First-principles data

At the rev-vdW-DF2 level, rhombohedral PbSnCSe [R3m] (using the PbSnCS cell parameters) shows an average band velocity magnitude at E_F of 3.208 10⁵ m/s.

At the DFT (PBE) level, B2 iron monoaluminide (+2% biaxial strain parallel to (110), zero out-of-plane strain) shows a magnetic moment per atom of 0.4 μ_B/atom.

According to PET-MAD-S 1.6 (machine-learned potential), tetragonal Pb2TiSnO6 (lead titanium tin oxide) [P4/mmm] (under an applied pressure of 10 GPa) has an average volume per atom of 12 Å^3/atom.

At the DFT (PBE) level, thiospinel nickel cobalt sulfide (biaxially strained by -0.75% in the (001) plane) shows a N(E) within ~0.4 eV of E_F of 0.530 states/eV per atom.

At the DFT (LDA) level, rhombohedral ScIn3O6 (scandium indium oxide) [R3] (+2% [11-20] uniaxial strain) shows a mean strain normal to the load axis of -0.710 %.

At the DFT (PBEsol) level, orthorhombic HfZr3CN3 [Amm2] shows a formation energy per atom of -1.8 eV atom⁻¹.

At the DFT (r2SCAN) level, a sheet of carbon (C) (remark: doubtful) shows a workfunction of 4.3 eV.

According to SevenNet-0 (machine-learned potential), rhombohedral ScInGa2O6 (scandium indium gallium oxide) [R3] (remark: without LO-TO splitting) has an ω_max(Γ) of 613 cm^-1.

At the DFT (PBEsol) level, tetragonal Co2HfSi2 (cobalt hafnium silicide) [I4/mmm] (biaxially strained by -0.8% in the (001) plane) shows a unit cell dimension a of 3.669 Å, a c-axis lattice parameter of 9.612 Å, a crystallographic density D_x of 9.049 g/cc, an average nearest-neighbor distance ⟨d_NN⟩ of 2.341 Å, a minimum first-shell distance around Hf of 2.841 Å and a distance from hafnium to the furthest atom in its first coordination sphere of 3.023 Å.

According to DFT (PBEsol), A15 Nb3Al [Pm-3n] (-2% biaxial strain in the (001) plane) has a crystallographic density D_x of 7.638 g/cc, an average nearest-neighbor distance ⟨d_NN⟩ of 2.586 Å, a minimum first-shell distance around Nb of 2.445 Å, a distance from niobium to the furthest atom in its first coordination sphere of 3.198 Å and an ε_⊥ (normal to the (001) plane) of 2.019 %. Measurements on unstrained Nb3Al (A15, Pm-3n) find a density of 7.3 g/cm³.

At the vdW-DF level, hexagonal ZrVS4 (zirconium vanadium sulfide) [P-6m2] (using the ZrMoS4 cell parameters) shows a maximum spin magnetic moment on a single atom of 1.117 μB.

According to PET-MAD-S 1.6+D3(BJ) (machine-learned potential), monoclinic Ga4PAs2Sb [Cm] has a formation energy per atom of -0.4 eV atom⁻¹.

At the DFT (PBE) level, GaAlO3 [I4/mcm] shows an average volume per atom of 10 Å^3/atom.

At the PET-OMAD-S (machine-learned potential) level, B1 hafnium carbide (+2% biaxial strain parallel to (001), zero out-of-plane strain) shows a wavenumber of the lowest-lying optical phonon at the Brillouin zone centre (negative if imaginary) of 333.3 cm^-1.

At the MACE-MPA-0+D3(BJ) (machine-learned potential) level, CuSbCl4 [P2/m] shows a formation energy per atom of -0.8 eV atom⁻¹.

At the DFT (PBE) level, a sheet of TaMoS4 (tantalum molybdenum sulfide) (biaxial in-plane strain ε = +1.5%) shows a N(E) within ~0.2 eV of E_F of 0.416 states/eV per atom, a strain energy per atom of 6.671 meV atom⁻¹ and an average in-plane stress (tensile positive) of 2.198 N/m.

According to EAM (force field), rhombohedral Fe4Pd intermetallic [R-3m] has a wavenumber of the lowest-lying optical phonon at the Brillouin zone centre (negative if imaginary) of 168.6 cm^-1.

According to DFT (PBE), tetragonal TiIrO4 (titanium iridium oxide) [I-4m2] (ε = +2% along [110], all other strain components zero) has a N(E) within ~0.2 eV of E_F of 0.637 states/eV per atom, a strain energy per atom of 4.451 meV atom⁻¹ and a stress along the uniaxial loading direction (positive for tension) of 5.845 GPa.

At the DFT (LDA) level, HfWNb2N4 [P2/m] shows a calculated energy band gap of 0.0 eV.

At the DFT (PBEsol) level, rhombohedral Hf2Nb2CrN5 (hafnium niobium chromium nitride) [R3m] shows an average volume per atom of 10 Å^3/atom.

At the DFT (PBEsol) level, hexagonal silver(I) oxide [P-3m1] (biaxially strained by +3% in the (0001) plane) shows a wavenumber of the lowest-lying optical phonon at the Brillouin zone centre (negative if imaginary) of 134.2 cm^-1.

According to DFT (PBE), tetragonal Cs3PdF5 (cesium palladium fluoride) [P4/mbm] has a calculated energy band gap of 2.1 eV.

At the GFN1-xTB (tight binding) level, In5ScN6 [Cm] (remark: without LO-TO splitting) shows an ω_max(Γ) of 609 cm^-1.

According to DFT (PBEsol), orthorhombic In4P3As [Amm2] has a wavenumber of the lowest-lying optical phonon at the Brillouin zone centre (negative if imaginary) of 46.88 cm^-1.

At the DFT (PBE) level, trigonal BaAg2S2 (barium silver sulfide) [P-3m1] shows a crystallographic density D_x of 5.639 g/cc, an average nearest-neighbor distance ⟨d_NN⟩ of 2.777 Å, a unit cell dimension a of 4.417 Å, a c-axis lattice parameter of 7.272 Å and an average nearest-neighbor distance at the 7-coordinate S site of 2.890 Å. In the lab, BaAg2S2 (P-3m1) shows a = 4.386, c = 7.194 Å (X-ray diffraction).

According to DFT (PBE), ZrTiMn4 [P-3m1] has a unit cell dimension a of 4.825 Å and a c-axis lattice parameter of 8.040 Å.

At the r2SCAN+rVV10 level, trigonal Ge2Sc2O5 [P-3m1] shows an effective mass of electrons of 0.59 m_0.

At the DFT (PBEsol) level, ZrTi2PtSi4 [Pm] (-1% biaxial strain in the (001) plane) shows a unit cell dimension a of 4.892 Å, a unit cell dimension b of 3.671 Å, a c-axis lattice parameter of 6.850 Å, a crystallographic density D_x of 6.675 g/cc, an average nearest-neighbor distance ⟨d_NN⟩ of 2.463 Å and a minimum first-shell distance around Pt of 2.422 Å.

According to WC, monoclinic LaYTi2O6 (lanthanum yttrium titanium oxide) [Pm] has a N(E) within ~0.2 eV of E_F of 0.291 states/eV per atom, a spin polarisation in the vicinity of the Fermi level of 93.61 % and a maximum spin magnetic moment on a single atom of 0.476 μB.

According to DFT (PBE), YP [P63/mmc] has an average volume per atom of 28 Å^3/atom. In the lab, YP (Fm-3m) shows a volume of 22.57 Å³/atom (diffraction).

According to DFT (LDA), monoclinic HfSnS2Se2 [P2/m] (remark: without LO-TO splitting) has an ω_max(Γ) of 309 cm^-1.

According to PET-MAD-S 1.6 (machine-learned potential), rock-salt ScN [Fm-3m] (+1% biaxial strain in the (111) plane) has a strain energy per atom of 3.247 meV atom⁻¹ and an avg. in-plane stress (+ = tension) of 4.598 GPa.